| crystal | space group | system | functional | result | expt. |
|---|---|---|---|---|---|
| K₃Au₃H₄F₂ | No. 8 | - | PBEsol | calculated smallest direct gap 2.877 eV | - |
| orthorhombic barium silicide | - | - | LDA | calculated smallest direct gap 0.902 eV | BaSi2 (Pnma): smallest direct gap = 1.39 eV (film, 500 nm, 295 K, direct absorption edge from photocurrent spectrum) |
| Cs₂K₂ZnP₂ | No. 166 | - | HSE06 | calculated smallest direct gap 1.892 eV | - |
| Te₂P₂S | No. 166 | - | PBEsol | calculated smallest direct gap 0.687 eV | - |
| stannite-type Cu₂ZnSiTe₄ | - | at a pressure of 6 GPa | LAK | calculated smallest direct gap 1.050 eV | Cu2ZnSiTe4 (stannite, I-42m) at ambient pressure: band gap = 1.47 eV (300 K, direct) |
| Ga₂Si₄O₁₁ | No. 2 | - | evGW0@r²SCAN | calculated smallest direct gap 7.081 eV | - |
| CsZnTlF₄ | No. 107 | - | evGW0@r²SCAN | calculated smallest direct gap 7.493 eV | - |
| ScHfTaO₆ | No. 102 | - | GW (G0W0 from r²SCAN) | calculated smallest direct gap 5.366 eV | - |
| RbBrF₂ | No. 194 | (0001) in-plane biaxial strain of -1% | HISS | calculated smallest direct gap 5.468 eV; energy relative to the unstrained cell 0.311 meV/atom; mean in-plane stress, positive in tension -0.186 GPa | - |
| Na3AsS4 | I-43m | - | r²SCANh | calculated smallest direct gap 2.716 eV | - |
| dolomite CaMgC₂O₆ | - | +1% uniaxial strain parallel to [0001] | HSE06 | calculated smallest direct gap 7.619 eV | - |
| h-MgO | P63/mmc | - | TPSSh | calculated smallest direct gap 4.337 eV | MgO (magnesia, Fm-3m): band gap = 7.8 eV |